First-principles data

When MnO₆Sr₂Ti (P4/mmm, No. 123) is calculated with SevenNet-l3i5+D3(BJ) (machine-learned potential) (remark: not the ground state), the elastic constant C44 is 99.59 GPa.
When CdHgSTe (P3m1) is calculated with SevenNet-l3i5 (machine-learned potential), the elastic constant C44 is 10.06 GPa, the Poisson's ratio (Hill average) is 0.371, the longitudinal speed of sound in a polycrystal is 2.861 km/s, the transverse speed of sound in a polycrystal is 1.296 km/s and the elastic Debye temperature is 137.8 K.
We ran SevenNet-l3i5 (machine-learned potential) on C₂N₃Nb₃W₂ (P3m1, No. 156) and found that its elastic constant C44 is 131.3 GPa and its Poisson's ratio (Hill average) is 0.319.
When Sb₂SiZn (R3m, No. 160) is calculated with PET-OMAD-S (machine-learned potential), the elastic constant C44 is 20.69 GPa.
We ran rigid-ion Morse (force field) on Mg4ZnO5 (I4/m) and found that its elastic constant C44 is 108.5 GPa, its Poisson's ratio (Hill average) is 0.251, its longitudinal speed of sound in a polycrystal is 8.519 km/s, its transverse speed of sound in a polycrystal is 4.915 km/s and its elastic Debye temperature is 769.0 K.
When Cd₂S₃Te₂Zn₃ (R3m, No. 160) is calculated with Stillinger-Weber (force field), the elastic constant C44 is 27.19 GPa, the Poisson's ratio (Hill average) is 0.318, the longitudinal speed of sound in a polycrystal is 4.922 km/s, the transverse speed of sound in a polycrystal is 2.542 km/s and the elastic Debye temperature is 289.8 K.
We ran PET-OMat-S (machine-learned potential) on CdCl₆Pb₂ (P3̄1m, No. 162) and found that its elastic constant C44 is 14.87 GPa, its highest zone-centre vibration of the computed cell is 234.2 cm⁻¹, its Poisson's ratio (Hill average) is 0.349, its longitudinal speed of sound in a polycrystal is 3.213 km/s, its transverse speed of sound in a polycrystal is 1.546 km/s and its elastic Debye temperature is 166.3 K.
When AgGaTe2 (I-42d) is calculated with GGA-PBEsol, the elastic constant C44 is 24.63 GPa, the Poisson's ratio (Hill average) is 0.335, the longitudinal speed of sound in a polycrystal is 3.492 km/s, the transverse speed of sound in a polycrystal is 1.741 km/s and the elastic Debye temperature is 187.5 K. When it is measured, the longitudinal speed of sound is 2.99 km/s and the Debye temperature is 212 K (chalcopyrite).
When As₂CdHfO₈ (I4̄m2, No. 119) is calculated with MACE-MPA-0 (machine-learned potential), the elastic constant C44 is 47.77 GPa.
When BaO₄RuSr (I4mm, No. 107) is calculated with MACE-MPA-0 (machine-learned potential), the elastic constant C44 is 38.99 GPa.
We ran PET-OMat-S+D3(BJ) (machine-learned potential) on AlGa₄Sb₅ (R3m, No. 160) and found that its elastic constant C44 is 26.30 GPa, its Poisson's ratio (Hill average) is 0.250, its Vickers hardness (empirical estimate) is 4.478 GPa, its longitudinal speed of sound in a polycrystal is 4.110 km/s, its transverse speed of sound in a polycrystal is 2.374 km/s and its elastic Debye temperature is 255.8 K.
We ran PET-OMAD-S (machine-learned potential) on ClNTi₂ (P6̄m2, No. 187) and found that its elastic constant C44 is 118.4 GPa, its Poisson's ratio (Hill average) is 0.194, its longitudinal speed of sound in a polycrystal is 7.523 km/s, its transverse speed of sound in a polycrystal is 4.637 km/s and its elastic Debye temperature is 666.9 K.